First-principles data

We ran PBEsol on SnGe<sub>5</sub>N<sub>8</sub> in R-3m (+2% uniaxial strain along [1-100]) (remark: doubtful) and found that its hole effective mass (harmonic mean over directions) is 0.804 m_0.
We ran PET-OMAD-S (machine-learned potential) on ZrO2 in P42/nmc and found that its volume is 11.1 Å^3/atom. Measurements on it find a volume of 11.16 Å³/atom (diffraction).